Computed values

formula	space group	system	functional	remark	result	experimental value
zinc-blende ZnS	F-43m	-0.5% biaxial strain in the (111) plane	MS2	-	V/N 19.4 A^3/atom	unstrained ZnS (F-43m): volume = 19.78 Å³/atom (diffraction)
Ga2AlN3	Immm	uniaxial [001] strain of +0.5%	DFT (r2SCAN)	-	cell parameter a 2.947 Å; length of lattice vector b 4.153 Å; c-axis lattice parameter 8.885 Å; ρ 6.366 g/cm³; mean distance to the closest neighbouring atom 2.064 Å; minimum first-shell distance around N 2.051 Å	-
ScCu2InO4	P-3m1	-	DFT (PBEsol)	-	electron band mass 0.47 m₀	-
Pd5InAs	P4/mmm	+1% biaxial strain in the (001) plane	DFT (PBE)	-	cell parameter a 4.092 Å; c-axis lattice parameter 7.013 Å; ρ 10.21 g/cm³; mean distance to the closest neighbouring atom 2.628 Å; minimum first-shell distance around As 2.528 Å; largest As–ligand distance in the first coordination shell 2.528 Å	unstrained Pd5InAs (P4/mmm): a = 3.987, c = 6.985 Å (powder XRD)
Mg3CdHgSSe4	Pm	-	HSE06@PBE	-	calculated E_gap 1.55 eV	-
Ga2CO	P3m1	-	DFT (PBE)	-	ΔHf -0.46 eV atom⁻¹	-
CdZnSnGeO6	R3	-	DFT (LDA)	-	calculated E_gap 1.44 eV	-
FeNi2O4	Fd-3m	under biaxial strain of +1.5% in the (001) plane	DFT (PBE)	doubtful	ρ 5.891 g/cm³; mean distance to the closest neighbouring atom 1.855 Å; minimum first-shell distance around O 1.806 Å; largest O–ligand distance in the first coordination shell 2.016 Å; strain perpendicular to the (001) plane -2.538 %	-
BiMnO3	C2/m	-	hybrid DFT (HSE06)	-	maximum atom-resolved spin moment 3.105 μ_B	BiMnO3 (monoclinic perovskite, C2): ordered moment = 3.2 μB (for Mn, 20 K, neutron powder diffraction)
rock-salt CdSe	-	-	DFT (PBEsol)	doubtful	mean density of states in a window of roughly ±0.2 eV centred on EF 0.195 states/eV per atom	-
Sb4SeTe5	Cm	at 4 GPa	rev-vdW-DF2	-	V/N 28.5 A^3/atom	-
Sn2VS4Se2	-	sheet	DFT (r2SCAN)	doubtful	VBM depth below vacuum 6.20 eV	-
CaPbHf2O6	P4mm	-	DFT (PBEsol)	doubtful	ΔHf -3.02 eV atom⁻¹	-
YSc2N3	Immm	-0.5% uniaxial strain along [100]	SevenNet-l3i5 (machine-learned potential)	-	wavenumber of the lowest-lying optical phonon at the Brillouin zone centre (negative if imaginary) 181.8 cm-1	-
SrCaRu2O6	I-42m	under biaxial strain of -0.8% in the (001) plane	DFT (r2SCAN)	-	strain perpendicular to the (001) plane 0.606 %	-
ZrTi6N7	C2/m	under biaxial strain of -1.6% in the (001) plane	DFT (r2SCAN)	-	mean density of states in a window of roughly ±0.4 eV centred on EF 0.389 states/eV per atom; energy difference ΔE with respect to the unstrained lattice 9.731 meV atom⁻¹; mean in-plane normal stress in the tension-positive convention -9.676 GPa	-
LiInF2	P4/mmm	-	DFT (PBE)	-	V/N 17.2 A^3/atom	-
MgCdS2	P3m1	-1% uniaxial strain along [1-100]	PET-OMat-S (machine-learned potential)	-	V/N 24.5 A^3/atom	-
TaBGe2	P3m1	-	DFT (PBEsol)	-	wavenumber of the lowest-lying optical phonon at the Brillouin zone centre (negative if imaginary) 115.0 cm-1	-
Sn2MgIn	Fm-3m	cell parameters taken from Sn2AuIn	DFT (PBE)	-	mean distance to the closest neighbouring atom 3.185 Å; average distance from the Mg site to its 8 nearest neighbors 3.185 Å	-
Ba2FeNbO6	Amm2	-	rSCAN	doubtful: it includes the strain energy of another functional's geometry	ΔHf -2.82 eV atom⁻¹	-
ordered CoGe0.25Si0.75	R3	8 GPa	DFT (LDA)	without LO-TO splitting	ω_max(Γ) 456 cm-1	-
SnMoTe4	P2/m	-	vdW-DF	-	mean density of states in a window of roughly ±0.2 eV centred on EF 0.713 states/eV per atom	-
Mo2N	I41/amd	-0.5% biaxial strain in the (001) plane	DFT (PBEsol)	-	mean density of states in a window of roughly ±0.2 eV centred on EF 0.671 states/eV per atom; energy difference ΔE with respect to the unstrained lattice 1.095 meV atom⁻¹; mean in-plane normal stress in the tension-positive convention -2.915 GPa	-
ScFe2	Fd-3m	-	DFT (PBE)	-	mean density of states in a window of roughly ±0.2 eV centred on EF 0.759 states/eV per atom; near-EF spin polarization 22.91 %; maximum atom-resolved spin moment 1.699 μ_B	-
Ge2Sb2Te5	Cm	+1.2% uniaxial strain along [010]	HSEsol	-	calculated E_gap 0.00 eV	unstrained Ge2Sb2Te5 (phase not stated): optical gap = 0.5 eV (polycrystal, optical absorption)
Li2MnSiO4	Fmm2	under biaxial strain of +1% in the (100) plane	DFT (PBE)	-	maximum atom-resolved spin moment 4.749 μ_B	-
Li2W3O9	P-3m1	-	PET-OMAD-S (machine-learned potential)	-	V/N 12.2 A^3/atom	-
CoPd	P-6m2	+1.5% strain along the [0001] axis, no transverse cell relaxation	MACE-MPA-0 (machine-learned potential)	-	energy difference ΔE with respect to the unstrained lattice 2.895 meV atom⁻¹; uniaxial stress σ (positive in tension) 4.507 GPa	-
NiFe	C2/m	-	DFT (PBE)	-	shortest Ni–X distance (X any atom) 2.466 Å	-
δ-TiN	-	under biaxial strain of -3% in the (001) plane	PET-MAD-S 1.6 (machine-learned potential)	without LO-TO splitting	ω_max(Γ) 624 cm-1	-
TiFe	Pm-3m	-	PET-OMat-S (machine-learned potential)	-	arithmetic mean of the Voigt and Reuss shear moduli 93.75 GPa; Young's modulus (Voigt–Reuss–Hill average) 240.3 GPa; elastic stiffness constant C11 347.1 GPa; elastic stiffness constant C12 101.3 GPa; elastic stiffness constant C44 78.12 GPa; Hill-averaged Poisson ratio 0.281	C11 = 310 GPa (B2 (CsCl type), ultrasonic resonance and velocity), C12 = 86 GPa (B2 (CsCl type), ultrasonic resonance and velocity), C44 = 74.9 GPa (B2 (CsCl type), ultrasonic resonance and velocity)